{"formula": "NbPd₃Zn₂", "sg": "P4/mmm", "xc": "DFT (PBEsol)", "bulk elastic modulus [GPa]": 183}
{"formula": "Sc₄RuAg₃", "sg": "P4/mmm", "case": "neutral vacancy on the Sc sublattice (V_Sc) (13-fold site), 32-atom cell", "xc": "DFT (PBEsol)", "density of electronic states g(E) within roughly 0.4 eV on either side of the Fermi level [states/eV per atom]": 0.846}
{"formula": "Ba3NF3", "sg": "P21/m", "xc": "DFT (PBEsol)", "wavenumber of the lowest-lying optical phonon at the Brillouin zone centre (negative if imaginary) [1/cm]": 38.07}
{"formula": "ordered Ga₀.₂Al₀.₈N", "sg": "I4/m", "xc": "MS0", "calculated band-gap energy [eV]": 3.93}
{"formula": "Ag₇Al", "sg": "Fm-3m", "case": "Ga substitutional on Al (Ga_Al), 1 in 4", "xc": "DFT (PBEsol)", "substitutional energy [eV]": 0.20}
{"formula": "NbO", "sg": "Pm-3m", "case": "C substituting for O, 1 in 12", "xc": "WC", "density of electronic states g(E) within roughly 0.4 eV on either side of the Fermi level [states/eV per atom]": 0.339}
{"formula": "YScAuAg", "case": "thin film exposing the (110) face, about 10 Å thick, with Zn for the outermost Ag", "xc": "DFT (PBEsol)", "density of electronic states g(E) within roughly 0.2 eV on either side of the Fermi level [states/eV per atom]": 0.976}
{"formula": "RuRh₃", "sg": "P6₃/mmc", "case": "(0001)-oriented surface, 4.3 Å film", "xc": "HISS", "remark": "doubtful: it includes the strain energy of another functional's geometry", "surface formation energy [J m-2]": 2.28}
{"formula": "ScHfTi2Sb2", "sg": "I4mm", "xc": "DFT (PBEsol)", "elastic tensor component C33 [GPa]": 197.4, "elastic tensor component C44 [GPa]": 56.26, "polycrystalline Poisson's ratio ν (Hill average)": 0.297, "longitudinal sound velocity v_l (polycrystalline) [km s⁻¹]": 4.881, "transverse sound velocity v_t of the polycrystalline aggregate [km s⁻¹]": 2.623, "Debye temperature from elastic constants [K]": 321.9}
{"formula": "Hf₂Zr₆SiCN₄", "sg": "C2", "xc": "mBEEF", "remark": "doubtful: it includes the strain energy of another functional's geometry", "heat of formation [eV per atom]": -1.18}
{"formula": "YPd₈Ga₄", "sg": "C2/m", "case": "neutral native Pd interstitial (Pdᵢ), 26-atom cell", "xc": "DFT (PBEsol)", "density of electronic states g(E) within roughly 0.4 eV on either side of the Fermi level [states/eV per atom]": 0.384}
{"formula": "NbIr", "case": "thin film exposing the (001) face, about 10 Å thick", "xc": "rMS-RPBEl", "electron work function [eV]": 3.79}
{"formula": "ZrSnS₄", "case": "neutral Sn antisite on the Zr site (Sn_Zr) in a sheet, 36-atom cell", "xc": "HSE12s", "electron affinity χ [eV]": 5.37}
{"formula": "CoAl₆Si₂", "sg": "P31m", "case": "neutral vacancy on the Si sublattice (V_Si), 27-atom cell, from the pure elements", "xc": "r2SCAN+rVV10", "remark": "doubtful: it includes the strain energy of another functional's geometry", "formation energy E_f [eV]": 1.42}
{"formula": "Cr23C6", "sg": "Fm-3m", "case": "Si substituting for C, 1 in 6", "xc": "DFT (r2SCAN)", "unit cell dimension a [Å]": 10.61, "average distance from the impurity site to the 8 nearest atoms [Å]": 2.258, "relative variation of the volume per atom [%]": 3.765}
{"formula": "orthorhombic antimony selenide", "sg": "Pnma", "case": "nanosheet, 2 layers", "xc": "rev-vdW-DF2", "ionization energy [eV]": 5.21, "lab value": "Sb2Se3 (orthorhombic, Pbnm setting, Pnma): ionisation energy = 5.13 eV ((100) face, XPS valence band edge and secondary electron cut-off)"}
{"formula": "TaNbMnB₄", "sg": "Imm2", "xc": "DFT (PBEsol)", "longitudinal sound velocity v_l (polycrystalline) [km s⁻¹]": 7.735, "transverse sound velocity v_t of the polycrystalline aggregate [km s⁻¹]": 4.664, "Debye temperature from elastic constants [K]": 725.2}
{"formula": "Li₁₂As₂BiP", "sg": "Imm2", "xc": "DFT (PBEsol)", "mean interatomic distance between phosphorus and its 11 nearest neighbouring atoms [Å]": 2.674}
{"formula": "Sr₄Mg₃Al", "sg": "P4/mmm", "case": "(110)-oriented surface, 5.7 Å film", "xc": "hybrid DFT (HSE06)", "calculated band-gap energy [eV]": 0.00}
{"formula": "ordered SrNa₂Se₁.₅S₀.₅", "sg": "Cm", "xc": "SevenNet-0 (machine-learned potential)", "transverse sound velocity v_t of the polycrystalline aggregate [km s⁻¹]": 2.299, "Debye temperature from elastic constants [K]": 252.1}
{"formula": "Li2BaSiSSe3", "sg": "Cm", "case": "Cl substituting for Se (site 1 of 2), 1 in 12", "xc": "DFT (r2SCAN)", "substitutional energy [eV]": 0.54}
{"formula": "ordered Cu₂Sn₀.₅Si₀.₅S₃", "sg": "Cm", "xc": "DFT (r2SCAN)", "mean interatomic distance between silicon and its 4 nearest neighbouring atoms [Å]": 2.176, "mean interatomic distance between tin and its 4 nearest neighbouring atoms [Å]": 2.457}
{"formula": "V2W", "sg": "P63/mmc", "xc": "MACE-MPA-0 (machine-learned potential)", "elastic tensor component C44 [GPa]": 70.31, "polycrystalline Poisson's ratio ν (Hill average)": 0.333, "longitudinal sound velocity v_l (polycrystalline) [km s⁻¹]": 5.340, "transverse sound velocity v_t of the polycrystalline aggregate [km s⁻¹]": 2.671, "Debye temperature from elastic constants [K]": 368.0}
{"formula": "Ag₃Al₇", "sg": "C2/m", "case": "(110)-oriented surface, 11.5 Å film", "xc": "HSEsol", "density of electronic states g(E) within roughly 0.2 eV on either side of the Fermi level [states/eV per atom]": 0.309}
{"formula": "Al₃PAs₂", "sg": "C2", "case": "(100)-oriented surface, 5.9 Å film", "xc": "MACE-MPA-0 (machine-learned potential)", "surface formation energy [J m-2]": 0.73}
{"formula": "Au2In2SnBi", "sg": "R3m", "case": "(11-20) surface, 4.6 Å film", "xc": "hybrid DFT (HSE06)", "remark": "doubtful", "electron work function [eV]": 4.21}
{"formula": "La₂YLuO₆", "sg": "R3", "case": "neutral native Lu interstitial (Luᵢ), 30-atom cell", "xc": "hybrid DFT (HSE06)", "remark": "doubtful: the cell, or its vacuum, may be too small for this result", "calculated max. energy gap near E_F [eV]": 3.240}
{"formula": "UScS₃", "sg": "Cmcm", "case": "Sb substitutional on S (Sb_S) (site 1 of 2), 16.7% Sb", "xc": "AM05", "density of electronic states g(E) within roughly 0.4 eV on either side of the Fermi level [states/eV per atom]": 1.309, "spin polarisation of the electronic states near the Fermi level [%]": 73.97, "cell spin magnetic moment [μB]": 4.484, "maximum atom-resolved spin moment [μB]": 2.097}
{"formula": "Ba₂NiZn", "sg": "R3m", "case": "(11-20)-oriented surface, 4.3 Å film", "xc": "DFT (PBEsol)", "calculated band-gap energy [eV]": 0.00}
{"formula": "calcium metagermanate (CaGeO₃)", "sg": "R-3", "case": "(11-20)-oriented surface, 10.3 Å film", "xc": "SevenNet-l3i5+D3(BJ) (machine-learned potential)", "surface formation energy [J m-2]": 1.00}
{"formula": "Pt₃SeS₅", "sg": "Cm", "xc": "rVV10", "bulk elastic modulus [GPa]": 53}
{"formula": "Cd4S3Se", "sg": "C2/m", "case": "(010) surface, 3.9 Å film", "xc": "DFT-LDA", "ionization energy [eV]": 5.52}